Ge1 Si1 Ti1 (Fdd2) was studied in optB86b-vdW (remark: doubtful: it includes the strain energy of another functional's geometry), where its ΔHf equals -0.5 eV/atom.
A nanosheet of Hf2 S8 Sn1 Ti1 (Cm) (1-layer slab) was studied in PBE+D3(BJ), where its me* equals 0.36 m₀.
A nanosheet of S3 W1 (P4/ncc) (layer count 2) was studied in HSE06, where its calculated minimum vertical band gap equals 1.628 eV.
Bi1 Sb1 Te3 (C2/m) was studied in PBE+D3(BJ), where its calculated E_LUMO − E_HOMO equals 0.060 eV.
Within SevenNet-0 (machine-learned potential), the Ge1 Ni2 Si1 (100) surface (Pmn2₁) (8.5 Å slab) is found to have a surface energy γ of 1.3 J m⁻².
rock-salt CaS was studied in HSE03, where its calculated minimum vertical band gap equals 4.040 eV. Experimentally, it has a smallest direct gap of 5.34 eV (NaCl type, single crystal, 2 K, direct gap at X point).
A nanosheet of Mo1 S6 Se2 W3 (Cm) (layer count 2) was studied in PBE+D3(BJ), where its mean nearest-neighbour distance equals 2.425 Å, its out-of-plane distance between the outermost atoms equals 9.460 Å and its average spacing between neighboring layers equals 6.150 Å.
Within PBE+D3(BJ), a nanosheet of In1 S1 (P6₃/mmc) (1-layer slab) is found to have an electron affinity (EA) of 4.6 eV.
Within LDA, the (10-10) surface of wurtzite GaP (P63mc) (13.4 Å film) (remark: doubtful: it includes the strain energy of another functional's geometry) is found to have a surface energy γ of 0.9 J m⁻². Measurements on GaP (F-43m) find a surface energy of 2.6 J/m² (single crystal, (100) face, indentation bend fracture).
Hf1 Pt1 Se4 (P-3m1) was studied in r2SCAN+rVV10, where its DOS within ~0.4 eV of EF equals 0.091 states/eV per atom.
Within HSEsol, orthorhombic tridymite (SiO₂) (C222₁) is found to have a calculated minimum vertical band gap of 7.256 eV. Measurements on SiO2 (P42/mnm) find an optical gap of 8.75 eV (single crystal, 290 K, optical absorption threshold).
Within PBEsol+D3(BJ), the (111) surface of antifluorite Mg2Ge (Fm-3m) (7.4 Å film) is found to have an electron affinity (EA) of 2.1 eV.